CaPtO3 (space group Cmcm)
functional: r2SCAN+rVV10
bulk elastic modulus: 176 GPa

CoFeTe2 (space group Pc)
functional: r2SCAN meta-GGA
bulk elastic modulus: 18 GPa

CrVO4-type ferric vanadate
functional: r2SCAN+U
bulk elastic modulus: 101 GPa
measured: FeVO4 (P2/c): bulk modulus 174 GPa (high-pressure powder XRD)

Sr2Bi2O7 (strontium bismuth oxide) (space group Imma, orthorhombic)
functional: r2SCAN+rVV10
bulk elastic modulus: 121 GPa

Mn4W2O9 (manganese tungsten oxide) (space group Cc, monoclinic)
functional: r2SCAN+U
bulk elastic modulus: 157 GPa

InOsO4 (indium osmium oxide) (space group P21/c, monoclinic)
functional: r2SCAN meta-GGA
bulk elastic modulus: 213 GPa

MnFeAl2 (space group Pmmm)
functional: r2SCAN meta-GGA
bulk elastic modulus: 115 GPa

VB4 (space group Pnnm)
functional: r2SCAN meta-GGA
bulk elastic modulus: 231 GPa